DFT results

Compound & Symmetry & Case & Theory & Remark & Result & measured \\
\hline
orthorhombic Al₃PAs₂ & Imm2 & 6 GPa & GFN1-xTB (tight binding) & - & volume 20.0 Å³/atom & - \\
rhombohedral Mn₂NiAuSb₂ & R3m & 8 GPa & LAK & - & magnetic moment 1.50 μB/atom & - \\
tetragonal MnFeCo₆ & P4/mmm & biaxial ε∥ = +1.2%, (100) plane & PBEsol & - & volume 10.5 Å³/atom & - \\
orthorhombic Ta₂O₅ & Pmm2 & - & r2SCAN & - & volume 12.5 Å³/atom & Ta2O5 (Pmmm): volume = 12.73 Å³/atom (diffraction) \\
Cu2AuIn & F-43m & - & SevenNet-l3i5 (machine-learned potential) & - & lowest optical phonon at the zone centre (negative if imaginary) 79.41 cm⁻¹ & - \\
cubic TiSiO₄ & F4̄3m & constrained to the ZrSiO₄ lattice & PET-OMat-S (machine-learned potential) & - & shear modulus (Hill average) 32.38 GPa; Young's modulus (Hill average) 83.00 GPa; elastic constant C11 94.89 GPa; elastic constant C12 47.53 GPa; elastic constant C44 39.94 GPa & - \\
SrCo3O4 & Pm-3m & - & PBEsol & - & largest spin moment on one atom 2.599 μB & - \\
InAl2Sb3 & P3m1 & - & GLLB-SC & - & theoretical band gap 1.47 eV & - \\
B2 ZrPd & Pm3̄m & - & PBE & - & density of states within about 0.2 eV of the Fermi level 1.185 states/eV per atom; mean Fermi velocity 4.790 10⁵ m/s & - \\
orthorhombic Mo₃ReS₈ & Pmm2 & +0.5% uniaxial strain parallel to [100] & optB88-vdW & - & density of states within about 0.4 eV of the Fermi level 0.245 states/eV per atom & - \\
monoclinic ZrTiO₄ & P2₁ & - & PBE & - & formation energy -3.20 eV/atom & ZrTiO4 (alloy, Pbcn): formation enthalpy = -2024 kJ/mol (298 K, oxide-melt solution calorimetry) \\
rhombohedral CrBr₃ & - & uniaxial ε_[11̄00] = -1.5%, ε⊥ = 0 & rev-vdW-DF2 & - & mean distance to the nearest neighbour 2.496 Å; shortest distance from Br to its first shell of neighbours 2.495 Å; longest distance from Br to its first shell of neighbours 2.504 Å & - \\
wurtzite SiGe & - & -2.4% uniaxial strain parallel to [0001] & r2SCAN & without LO-TO splitting & highest zone-center phonon 426 cm-1 & Si0.5Ge0.5 (diamond-type random alloy, Fd-3m): highest zone-centre phonon = 490 cm⁻¹ (film, 300 K, Raman scattering) \\
rhombohedral InFe₃O₆ & R3 & - & LDA & - & magnetic moment 0.49 μB/atom & - \\
hexagonal Ga₅C₃N & P6₃mc & - & HSE06@PBE & - & theoretical smallest direct gap 1.361 eV & - \\
monoclinic Nb₃AsP₂ & Cm & Cm ordering, 42% unlike pairs & PET-MAD-S 1.6 (machine-learned potential) & - & energy relative to the Cm order with 25% unlike pairs 4.464 meV/atom & - \\